magnesium metagermanate in I4/mcm, tetragonal / PBE / atomic volume: 9.9 Å^3/atom [observed: MgGeO3 (C2/c): volume 10.88 Å³/atom (293 K, diffraction)]
HfZrSe4 in R-3m, +1% biaxial strain in the (0001) plane / PBEsol / atomic volume: 21.4 Å^3/atom
HfZrGe2 (hafnium zirconium germanide) in P4/mmm, tetragonal / PBE / atomic volume: 20.3 Å^3/atom
SnGe (tin germanide) in F-43m, cubic / PBE / atomic volume: 30.5 Å^3/atom